Calculated properties

crystal; space group; system; functional; mean atomic volume [Å3/atom]; experiment
fcc Pb; -; -; PBEsol; 30.2; volume = 30.32 Å³/atom (diffraction)
Co2Pt2CuNi; Pmm2; 1 + 1 superlattice; PBEsol; 12.3; -
ScGaIn2O6; P-6m2; 1 + 1 superlattice; PBEsol; 12.2; -
In2IBr; Amm2; 3 + 3 superlattice; PBEsol; 32.5; -